{"formula": "La2Ag3Al4Ge", "sg": "P-4m2", "xc": "PET-OMat-S (machine-learned potential)", "C44 [GPa]": 14.88, "ν_VRH": 0.369, "longitudinal acoustic velocity (polycrystalline average) [km/s]": 4.139, "shear sound speed (polycrystalline) [km/s]": 1.885, "Debye temperature from elastic wave velocities [K]": 228.0}
{"formula": "BaMg2Si2O7", "sg": "C2/c", "case": "-2% uniaxial strain along [100]", "xc": "PBEsol", "εs": 9.8}
{"formula": "MnCo3", "sg": "P-6m2", "xc": "r2SCAN+SOC", "net magnetization [μB/atom]": 1.99, "experiment": "Co0.75Mn0.25 (alloy, Fm-3m): saturation moment per atom = 0.5 μB (magnetisation)"}
{"formula": "ScAgZrSe4", "sg": "Imma", "xc": "PBEsol", "average volume per atom [Å3/atom]": 24.4}
{"formula": "HfO (hafnium monoxide)", "sg": "P-62m", "case": "-2% strain applied along the [11-20] axis", "xc": "MACE-MPA-0 (machine-learned potential)", "energy relative to the unstrained structure [meV/atom]": 1.315, "tension-positive uniaxial stress [GPa]": -1.618}
{"formula": "Cu3InSn3Bi", "sg": "Pmm2", "xc": "r2SCAN", "average volume per atom [Å3/atom]": 22.8}
{"formula": "C8H18N2Te4", "sg": "C2/m", "case": "under an applied pressure of 2 GPa", "xc": "r2SCAN+D3(BJ)", "average volume per atom [Å3/atom]": 11.1}
{"formula": "TaSn2S3Se3", "sg": "P3m1", "xc": "r2SCAN+D3(BJ)", "density [g/cm3]": 5.961, "average nearest-neighbor distance [angstrom]": 2.584, "cell length a [angstrom]": 3.641, "lattice parameter c [angstrom]": 18.23, "avg. NN distance at the Sn site (6 neighbors) [angstrom]": 2.614}